Computed values

cubic Cr3Ga [No. 223] was studied in SevenNet-l3i5 (machine-learned potential), where its volume per atom equals 12.1 Å3/atom. Measurements on it find a volume of 12.58 Å³/atom (diffraction).